Calculated properties

Formula & Space group & Case & Functional & Remark & Calculated minimum direct band gap [eV] & measured \\
\hline
ZnCdGa$_4$O$_8$ & C2/m & strained +3.6% in shear between [001] and [010] & B3LYP & - & 3.013 & - \\
zincblende InP & - & biaxially strained by -2.25% in the (110) plane & TM & - & 0.848 & unstrained InP (zincblende, F-43m): band gap 1.29 eV (300 K) \\
Al4PSb3 & P-4m2 & - & r²SCAN+D3(BJ)-ATM & - & 1.143 & - \\
AcGaF$_6$ & R-3m & P = 8 GPa & HSE06 & - & 9.041 & - \\
Mg2NF & R-3m & - & DD-r²SCANH & - & 3.309 & - \\
α-MoO$_3$ & - & - & SOGGA11 & doubtful: the gap is so narrow that the bands may be crossed or inverted & 0.124 & MoO3 (orthorhombic alpha-MoO3, Pnma): smallest direct gap 3.2 eV (nanostructure, diffuse reflectance spectroscopy) \\
ScY$_2$LuO$_6$ & P3m1 & - & HSE06 & - & 5.846 & - \\
KRbRuO$_2$Cl$_4$ & I-4m2 & - & B3LYP & - & 3.438 & - \\